zhangpeishanite (BaFCl)
functional: HSE06@PBE
theoretical band gap: 6.87 eV

KAlTi2O6 (Pmm2, #25)
functional: PBEsol+U
theoretical band gap: 3.53 eV

CaFCl (F-43m, #216)
functional: DFT (PBE)
theoretical band gap: 5.93 eV

8H-SiC (P6_3mc, #186), +1.6% biaxial strain parallel to (0001)
functional: HSE06@PBE
theoretical band gap: 2.62 eV
measured: unstrained SiC (8H, P63mc): band gap = 2.86 eV (indirect, exciton gap)

Li3Bi (P6_3/mmc, #194)
functional: GW (G₀W₀@PBE)
theoretical band gap: 0.84 eV
measured: Li3Bi (Fm-3m): band gap = 0.7 eV (thermal gap)

W3MoS8 (P-6m2, #187), -4.5% biaxial strain parallel to (0001)
functional: DFT (PBE)
theoretical band gap: 0.96 eV
measured: Mo0.25W0.75S2 (alloy, P63/mmc): band gap = 2.27 eV (1 layer, 300 K, scanning tunnelling spectroscopy)

t-HfO2
functional: DFT (PBEsol)
theoretical band gap: 4.64 eV
measured: HfO2 (amorphous): band gap = 5.7 eV (electron energy loss spectroscopy)

KLaMg2O4 (P4/mmm)
functional: DFT (PBEsol)
theoretical band gap: 1.04 eV

WMoO6, sheet, uniaxially strained by +0.5% along a shortest lattice vector
functional: PBEsol+U
theoretical band gap: 1.41 eV

In2PAs (P-4m2, #115)
functional: GW (G₀W₀@PBE)
theoretical band gap: 0.60 eV

CdSn5S6 (Pm), +1.5% biaxial strain in the (010) plane, other dimensions held
functional: optB88-vdW
theoretical band gap: 0.65 eV

β-NaHSO4
functional: LAK
theoretical band gap: 6.32 eV

ZrPCl (P3m1), +2.4% biaxial strain in the (0001) plane, other dimensions held
functional: DFT-LDA
theoretical band gap: 1.67 eV

Mg3CdZn4O8 (Pm), +1% uniaxial strain along [001]
functional: r2SCANh
theoretical band gap: 2.21 eV

VSn3S8 (P2/m, #10), under uniaxial strain of -2.4% in the [010] direction
functional: PBE+D3(BJ)
theoretical band gap: 0.00 eV

BiAlO3 (R3m, #160), lattice fixed to that of BiScO3
functional: DFT (PBE)
theoretical band gap: 2.98 eV

Pd2TeSe3 (P2_1, #4)
functional: MS2
theoretical band gap: 0.00 eV

demicheleite-(I) (BiSI)
functional: r2SCAN+rVV10
theoretical band gap: 2.07 eV
measured: band gap = 1.56 eV (experimental value quoted from Springer Materials)

cubic perovskite AgTaO3, lattice fixed to that of KTaO3
functional: DFT (PBE)
theoretical band gap: 1.71 eV

ZrSiO4 (P-4m2, #115)
functional: GW (G₀W₀@PBEsol)
theoretical band gap: 3.62 eV
measured: ZrSiO4 (amorphous): band gap = 6.0 eV

SrCaTi2O6 (I-42m, #121)
functional: TPSS
theoretical band gap: 2.27 eV

NbTaC2 (P4/mmm, #123), lattice fixed to that of HfTaC2
functional: DFT (PBEsol)
theoretical band gap: 0.00 eV

InGaN2 (P-4m2)
functional: DFT (PBEsol)
theoretical band gap: 0.29 eV
measured: In0.5Ga0.5N (alloy, wurtzite, P63mc): band gap = 1.75 eV (film, 295 K, optical absorption)

γ-In2S3, (0001)-plane biaxial strain: +2%, cell clamped out of plane
functional: HSE06@PBE
theoretical band gap: 1.28 eV
measured: In2S3 (γ, P-3m1): optical gap = 1.44 eV (300 K, Sb-doped, absorption)